First-principles data

Calculations on Ga3AlPAs3 [Amm2] with HISS yield a computed band gap of 2.23 eV.

Calculations on RbGaBr3 [C2/m] with hybrid DFT (HSE06) yield a computed band gap of 4.10 eV.

Calculations on Al4Sb3As [P21] with DFT (LDA) yield a computed band gap of 0.00 eV.

Calculations on BiRhCl6 [C2] (on the lattice of BiRhBr6) with RS-DDH+SOC yield a computed band gap of 3.54 eV.

With hybrid DFT (HSE06), we obtain for RbO3Cl [P21/m] a computed band gap of 7.51 eV.

Calculations on Sn2TaSe4Te2 [P3m1] with HSE06+D3(BJ) yield a computed band gap of 0.00 eV.

With HISS+SOC, we obtain for In2Te [Cmcm] (-1% biaxial strain in the (100) plane) a computed band gap of 0.00 eV.

Calculations on Sr2CuO2Cl [R-3m] (on the lattice of Sr2CuO2Br) with DFT (r2SCAN) yield a computed band gap of 2.69 eV.

With RS-DDH, we obtain for TiPt2S3Se3 [Cm] (-2.25% biaxial strain in the (001) plane) a computed band gap of 0.73 eV.

With HISS+SOC, we obtain for Sb3Al2AsN2P2 [Cm] a computed band gap of 0.00 eV.

With hybrid DFT (HSE06), we obtain for PdAuZn [Cm] (-0.75% biaxial strain in the (001) plane) a computed band gap of 0.00 eV.

With GW (G0W0 from r²SCAN), we obtain for orthorhombic SnS [Pnma] (-1.5% biaxial strain in the (001) plane) a computed band gap of 1.35 eV. Experimentally, unstrained SnS (orthorhombic (GeS-type, Pnma)) has a band gap of 1.16 eV (single crystal, 20 K, x-polarised optical absorption).

With PBEsol+U, we obtain for LuPdSn [P-62m] a computed band gap of 0.00 eV.

Calculations on orthorhombic SrPbO3 with DFT (LDA) yield a computed band gap of 0.89 eV. When it is measured, the band gap is 1.76 eV (optical).

Calculations on Ca2SnSe2S [Imm2] with hybrid DFT (HSE06) yield a computed band gap of 1.78 eV.

Calculations on In4Ga2P3As3 [P3m1] with evGW0@r²SCAN yield a computed band gap of 0.85 eV.